{"compound": "Ba5Bi2O2", "space_group": "P4/mmm", "method": "MACE-MPA-0 (machine-learned potential)", "V/N [Å^3/atom]": 35.5}
{"compound": "Ca2AgPt3", "space_group": "No. 166", "method": "PET-OMat-S (machine-learned potential)", "remark": "without LO-TO splitting", "highest phonon wavenumber at q = 0 (without LO–TO splitting) [1/cm]": 224}
{"compound": "ZnPd2Cu", "space_group": "No. 225", "method": "MACE-MPA-0 (machine-learned potential)", "remark": "without LO-TO splitting", "highest phonon wavenumber at q = 0 (without LO–TO splitting) [1/cm]": 185}
{"compound": "WOF4", "space_group": "I4", "method": "HSE", "theoretical direct band gap [eV]": 6.439}
{"compound": "LaSeO3H", "space_group": "No. 11", "method": "r²SCAN+D4", "V/N [Å^3/atom]": 18.9}
{"compound": "Cu5Bi", "space_group": "No. 12", "method": "r²SCAN", "formation energy per atom [eV atom⁻¹]": 0.24}
{"compound": "Y3GaO6", "space_group": "No. 36", "system": "at 8 GPa", "method": "r²SCAN+D3(BJ)+SOC", "theoretical direct band gap [eV]": 4.761, "observed": "Y3GaO6 (Cmc21) at ambient pressure: band gap 5.49 eV (powder, UV-visible absorption)"}
{"compound": "Sc3CoAl3SiGe", "space_group": "No. 174", "method": "GGA-PBEsol", "longitudinal wave speed cL in a polycrystal [km s⁻¹]": 7.332, "polycrystalline transverse sound velocity [km s⁻¹]": 4.526, "θD from the mean sound velocity [K]": 586.2}
{"compound": "InAlGe2", "space_group": "No. 123", "method": "PET-MAD-S 1.6 (machine-learned potential)", "V/N [Å^3/atom]": 20.2}
{"compound": "ScPtC2", "space_group": "P4/nmm", "system": "on the lattice of ScCoC2", "method": "HSE", "mean density of states in a window of roughly ±0.2 eV centred on EF [states/eV per atom]": 0.163}
{"compound": "CdCrF6", "space_group": "No. 148", "system": "on the lattice of ZnCrF6", "method": "vdW-DF-cx", "net spin moment [μ_B/atom]": 0.25}
{"compound": "AgTlTe", "space_group": "No. 63", "method": "WC", "remark": "doubtful: it includes the strain energy of another functional's geometry", "formation energy per atom [eV atom⁻¹]": -0.12, "observed": "AgTlTe (Pnma): formation enthalpy -63.59 kJ/mol, or -0.2197 eV/atom (298 K, EMF)"}
{"compound": "L12 CoPt3", "method": "LDA", "mean density of states in a window of roughly ±0.2 eV centred on EF [states/eV per atom]": 1.359, "mean Fermi speed [10⁵ m/s]": 3.306, "spin polarization near the Fermi level [%]": -37.84, "largest single-site spin moment (m_max) [μ_B]": 1.725, "observed": "ordered moment 1.64 μB (L1_2 ordered, for Co, bulk, chemically ordered, polarized neutron scattering)"}
{"compound": "RuO4", "space_group": "I-42m", "method": "vdW-DF-C09", "remark": "without LO-TO splitting", "highest phonon wavenumber at q = 0 (without LO–TO splitting) [1/cm]": 956}
{"compound": "Ba4N2HI", "space_group": "R-3m", "system": "+1.5% uniaxial strain along [0001]", "method": "HSE", "theoretical direct band gap [eV]": 2.108}
{"compound": "CdYAsSe", "space_group": "No. 160", "method": "r²SCAN+rVV10", "electron effective mass [m_e]": 0.19}
{"compound": "W8NbMo", "space_group": "No. 2", "system": "-3% biaxial strain in the (001) plane", "method": "HSE12s+SOC", "mean density of states in a window of roughly ±0.2 eV centred on EF [states/eV per atom]": 0.316, "energy relative to the unstrained structure [meV/atom]": 53.28, "half-trace of the in-plane stress tensor (compression negative) [GPa]": -18.43}
{"compound": "Mg4InGaSb2N8", "space_group": "No. 6", "method": "HSE", "theoretical E_gap [eV]": 2.42}
{"compound": "Pb2Sn2S3Te", "space_group": "No. 8", "method": "vdW-DF2", "formation energy per atom [eV atom⁻¹]": -0.58}
{"compound": "SrOs2O6", "space_group": "No. 162", "method": "LDA", "incompressibility [GPa]": 109}
{"compound": "NbRuRhCu", "space_group": "No. 47", "method": "HSE", "polycrystalline transverse sound velocity [km s⁻¹]": 2.998, "θD from the mean sound velocity [K]": 416.1}
{"compound": "WC-type MoP", "system": "+3.6% shear strain between [11-20] and [0001]", "method": "LDA", "mean density of states in a window of roughly ±0.2 eV centred on EF [states/eV per atom]": 0.381, "mean Fermi speed [10⁵ m/s]": 6.325, "energy relative to the unstrained structure [meV/atom]": 10.44, "shearing stress [GPa]": 6.649}
{"compound": "ScFeO3", "space_group": "No. 167", "method": "r²SCAN+SOC", "net spin moment [μ_B/atom]": 1.00}
{"compound": "RuIrNi2Si8", "space_group": "No. 123", "method": "HSE", "remark": "without LO-TO splitting", "highest phonon wavenumber at q = 0 (without LO–TO splitting) [1/cm]": 435}